First-principles data

We ran SCAN on potassium hydrogen sulfide (space group Cmcm, No. 63) and found that its calculated max. energy gap near E_F is 3.651 eV and its calculated energy gap between occupied and unoccupied states is 3.651 eV. We ran HSE12 on a neutral Ge vacancy defect (site 2 of 2) in Ge2LaNbO8 (space group I-4, No. 82) (60-atom cell) (remark: doubtful) and found that its calculated max. energy gap near E_F is 2.784 eV. We ran HSE06 hybrid DFT on Hg substituting for Zn in Cu2ZnSnS4 (space group I-42m) (1 in 4) and found that its calculated max. energy gap near E_F is 1.107 eV and its calculated energy gap between occupied and unoccupied states is 1.107 eV. We ran DD-PBE0 on Ca incorporated on the Ba sublattice (site 1 of 2) in Ba2O3Zn (space group C2/c, No. 15) (1 in 8) and found that its calculated max. energy gap near E_F is 5.075 eV and its calculated energy gap between occupied and unoccupied states is 5.075 eV. We ran HSE06 hybrid DFT on a neutral S vacancy defect (next to 1 Cd, 2 Hg and 1 Zn) in ordered Cd0.25Hg0.25Zn0.5S (space group Pm, No. 6) (32-atom cell) and found that its calculated max. energy gap near E_F is 2.459 eV and its calculated energy gap between occupied and unoccupied states is 2.459 eV. When C incorporated on the N sublattice (next to 4 Al) in ordered Sc0.4Al0.6N (space group Imm2, No. 44) (1 in 25) is calculated with GGA-PBEsol, the calculated max. energy gap near E_F is 1.633 eV and the calculated energy gap between occupied and unoccupied states is 0.330 eV. When As incorporated on the vanadium sublattice in scheelite scandium vanadate (1 in 8) is calculated with B3LYP, the calculated max. energy gap near E_F is 4.391 eV and the calculated energy gap between occupied and unoccupied states is 4.391 eV. Measurements on undoped ScVO4 (I41/amd) find an optical gap of 3.49 eV (77 K, lowest band of the luminescence excitation spectrum). We ran GGA-PBEsol on a neutral O interstitial in thallium(I) carbonate (space group C2/m, No. 12) (36-atom cell) and found that its calculated max. energy gap near E_F is 1.841 eV and its calculated energy gap between occupied and unoccupied states is 1.841 eV. We ran HSE06 hybrid DFT on Sr substituting for Na in NaMgLaWO6 (space group C2/m) (1 in 4) and found that its calculated max. energy gap near E_F is 4.102 eV, its calculated energy gap between occupied and unoccupied states is 0.000 eV, its net spin magnetization integrated over the cell is 1 μ_B and its maximum local spin moment is 0.206 μ_B. When P incorporated on the S sublattice in manganese(II) sulfide (space group I-4m2, No. 119) (1 in 16) is calculated with r2SCAN meta-GGA, the calculated max. energy gap near E_F is 1.202 eV and the calculated energy gap between occupied and unoccupied states is 0.000 eV. When Se substituting for Ti in ilmenite NiTiO3 (space group R-3) (1 in 8) is calculated with DD-RSH-CAM (remark: not the ground state), the calculated max. energy gap near E_F is 4.167 eV, the calculated energy gap between occupied and unoccupied states is 4.167 eV, the net spin magnetization integrated over the cell is 16 μ_B and the maximum local spin moment is 1.819 μ_B. We ran DD-RSH-CAM on ordered In0.25Al0.75P (space group P-4m2, No. 115) and found that its calculated max. energy gap near E_F is 2.380 eV and its calculated energy gap between occupied and unoccupied states is 2.380 eV. We ran r2SCAN meta-GGA on a neutral O interstitial in hexagonal La2O3 (space group P-3m1) (30-atom cell) and found that its calculated max. energy gap near E_F is 3.980 eV and its calculated energy gap between occupied and unoccupied states is 3.980 eV. As measured, undoped La2O3 (P-3m1) has a band gap of 5.5 eV. We ran GGA-PBEsol on Zn incorporated on the Al sublattice (site 3 of 3) in Al5GaP6 (space group P-4m2, No. 115) (1 in 20) and found that its calculated max. energy gap near E_F is 1.275 eV and its calculated energy gap between occupied and unoccupied states is 0.000 eV. When tetragonal BTO (space group P4mm, No. 99) is calculated with revM06, the calculated max. energy gap near E_F is 5.354 eV and the calculated energy gap between occupied and unoccupied states is 5.354 eV. Measurements on BaTiO3 (P4mm) find a band gap of 3.3 eV (perovskite, approximate). When FeO5PZn (space group P-1, No. 2) is calculated with HISS, the calculated max. energy gap near E_F is 4.461 eV, the calculated energy gap between occupied and unoccupied states is 4.461 eV and the maximum local spin moment is 4.172 μ_B.